- In2GaAl2P5 in R3m, (11-20) surface, 6.0 Å film: DFT (PBE) (remark: doubtful: it includes the strain energy of another functional's geometry) surface energy 0.74 J/m2
- rock-salt CaS in Fm-3m: HSE06 hybrid DFT calculated smallest direct gap 4.277 eV; vs measured: smallest direct gap = 5.34 eV (NaCl type, single crystal, 2 K, direct gap at X point)
- In3Al2As4Sb in Cm, (010) surface, 8.5 Å film: optB88-vdW calculated band gap 1.06 eV
- hexagonal Zn2Mn3O8 in P6_3mc, No. 186, neutral vacant oxygen site (next to 3 Mn and 1 Zn), 26-atom host supercell, chemical potentials taken from the elemental phases: DFT (PBE) defect formation energy 4.39 eV
- rhombohedral SrZrO2 in R3m, No. 160: r2SCAN meta-GGA energy of formation -2.66 eV/atom
- byströmite (MgSb2O6), (100) face, 4.7 Å thin film: DFT (PBEsol) surface energy 1.30 J/m2
- monoclinic BiSb3Te6 in Cm, No. 8, 2D form, 1-layer-thick film: DFT-LDA ionization energy 4.55 eV
- rhombohedral InSe in R3m, No. 160, 2D form, 1-layer-thick film: HSE06@PBE electron affinity 4.08 eV; vs measured: InSe (layered, R3m): electron affinity = 4.45 eV (few layers)
- trigonal WSiC2 in P3m1, No. 156, (11-20) face, 4.7 Å thin film: DFT (PBE) surface energy 1.97 J/m2
- cubic Ru2P in Fm-3m, No. 225, nickel at the ruthenium position, site fraction 1/16: DFT (PBEsol) density of states within about 0.4 eV of the Fermi level 1.062 states/eV per atom
- Ga in Cmce, (001) surface, 11.2 Å film: DFT (PBEsol) density of states within about 0.2 eV of the Fermi level 0.265 states/eV per atom
- Cs2LiCl3 in P21/m, Se substituting for Cl (7-fold site), 1 in 12: DFT (PBE) lattice constant a 4.259 Å, lattice constant b 8.030 Å, lattice constant c 11.99 Å, mean distance from the doped site to its nearest neighbour 2.560 Å, change in volume per atom 2.041 %
- MgPbO2 in P4mm: DFT-LDA (remark: doubtful: the cell and its end members may not have kept one structure) energy of mixing from PbO and MgO in the P4/nmm structure 60.59 meV/atom
- hexagonal Hf3Zn2CoGa3 in P-6, No. 174: DFT-LDA (remark: doubtful: it includes the strain energy of another functional's geometry) energy of formation -0.43 eV/atom
- MgZn2O3 in Cmc21, (110) surface, 9.7 Å film: DFT (PBE) calculated band gap 1.85 eV; vs measured: MgZn2O3 (alloy, P63mc): band gap = 3.99 eV (film, optical transmission)
- trigonal Ge2Sb2S5 in P-3m1, No. 164, 2D form, 2 ML: GLLB-SC calculated smallest direct gap 0.868 eV